Simulation summary

* monoclinic HgBH$_{5}$ (space group C2/c): HSE06 hybrid DFT ΔH$_{f}$ 0.19 eV per atom
* monoclinic PtSnSe$_{3}$ (space group C2/m), [100], [010] shear strain component = +3.6%: rev-vdW-DF2 CBM effective mass 0.24 m_0
* monoclinic AgCuHgGeTe$_{4}$ (space group C2), C2-ordered: N12 (remark: doubtful: it includes the strain energy of another functional's geometry) ΔH$_{f}$ -0.02 eV per atom
* rock-salt ZnS (space group Fm$\bar{3}$m), -1.6% equibiaxial strain in (001): DFT-LDA mean atomic volume 15.0 Å3/atom [experiment: unstrained ZnS (10-layer polytype, P63mc): volume = 19.76 Å³/atom (diffraction)]
* Hg2GeTe4 (space group I-4), -3% biaxial strain in the (100) plane: DFT-LDA calculated electronic band gap 0.00 eV [experiment: unstrained Hg2GeTe4 (I-4): band gap = 0.4 eV (polycrystal, Goldsmid-Sharp estimate from the measured Seebeck maximum)]
* orthorhombic YVIr$_{2}$Sb$_{2}$ (space group Pmn2$_{1}$): HSE06 hybrid DFT crystallographic density D$_{x}$ 10.39 g cm⁻³, mean nearest-neighbor separation 2.554 Å, lattice parameter a 4.446 Å, unit-cell parameter b 8.827 Å, cell parameter along the c axis 6.256 Å, ⟨d⟩ from the V site to its 4 NNs 2.572 Å
* tetragonal Pb$_{2}$CdSTe$_{2}$ (space group I4/mmm): TASK calculated electronic band gap 0.93 eV
* monoclinic C$_{6}$H$_{6}$O$_{4}$ (space group P2$_{1}$): rVV10 mean atomic volume 9.2 Å3/atom [experiment: volume = 9.73 Å³/atom (173 K, diffraction)]
* monoclinic HfV$_{6}$Mn$_{2}$ (space group C2/m): PET-OMat-S (machine-learned potential) (remark: without LO-TO splitting) highest Γ-point phonon frequency 299 1/cm
* CuFe8Pt (space group Cmmm): DFT (PBEsol) density of states N(E) averaged over approximately E$_{F}$ ± 0.2 eV 0.916 states/eV per atom, degree of spin polarisation around E$_{F}$ 13.22 %, maximum site-projected spin moment 2.518 μB
* ScPb2VO6 (space group P4/mmm): PET-OMat-S (machine-learned potential) lowest zone-centre optic mode frequency (negative when imaginary) -411.5 1/cm
* CaB2Te4 (space group I4/m): r2SCAN meta-GGA directionally averaged hole effective mass (harmonic mean) 0.562 m_0
* RbTiBr3 (space group P63/mmc): PET-OMat-S (machine-learned potential) lowest zone-centre optic mode frequency (negative when imaginary) -142.9 1/cm
* AuZn5 (space group P-62m): TPSS (remark: doubtful: it includes the strain energy of another functional's geometry) E − E(Cmmm) -43.61 meV atom⁻¹
* tetragonal TaSi$_{5}$C$_{6}$ (space group P$\bar{4}$m2): r2SCAN meta-GGA crystallographic density D$_{x}$ 4.953 g cm⁻³, mean nearest-neighbor separation 1.911 Å, lattice parameter a 3.124 Å, cell parameter along the c axis 13.52 Å, ⟨d⟩ from the Ta site to its 4 NNs 2.066 Å
* Pb5Mg2Se2Te5 (space group R3m), +1.5% biaxial strain in the (0001) plane: DFT (PBEsol) mean atomic volume 30.1 Å3/atom
* orthorhombic La$_{3}$NbO$_{7}$ (space group Cmcm): DFT (PBEsol) directionally averaged hole effective mass (harmonic mean) 2.117 m_0
* Ba2ScBiO6 (space group R-3): TASK CBM effective mass 0.52 m_0
* trigonal TiSn$_{3}$S$_{7}$Te (space group P3m1): r²SCAN+rVV10 density of states N(E) averaged over approximately E$_{F}$ ± 0.4 eV 0.257 states/eV per atom
* orthorhombic Cu$_{2}$HgSiSe$_{2}$Te$_{2}$ (space group Aem2): DFT (PBEsol) ΔH$_{f}$ -0.14 eV per atom
* tetragonal V$_{6}$MoFe (space group P4/mmm), +0.8% equibiaxial strain in (001): v2-sregTM density of states N(E) averaged over approximately E$_{F}$ ± 0.2 eV 1.035 states/eV per atom
* orthorhombic MgCrO$_{3}$ (space group Cmcm): r2SCAN meta-GGA crystallographic density D$_{x}$ 3.000 g cm⁻³, mean nearest-neighbor separation 1.821 Å, lattice parameter a 5.291 Å, unit-cell parameter b 9.868 Å, cell parameter along the c axis 5.271 Å, mean first-shell distance at the Cr site 1.678 Å
* trigonal CaZrSeO$_{6}$ (space group P312), same cell size and shape as CaZrTeO$_{6}$: PET-OMat-S (machine-learned potential) elastic stiffness c44 24.02 GPa, isotropic Poisson ratio (VRH) 0.275, polycrystalline longitudinal sound velocity 5.480 km/s, aggregate shear-wave velocity V$_{S}$ 3.051 km/s, Debye temperature from elastic wave velocities 418.0 K
* rhombohedral K$_{5}$AuP$_{2}$ (space group R$\bar{3}$m): HSE06 hybrid DFT crystallographic density D$_{x}$ 3.102 g cm⁻³, mean nearest-neighbor separation 3.011 Å, lattice parameter a 5.627 Å, cell parameter along the c axis 26.61 Å, mean first-shell distance at the P site 2.399 Å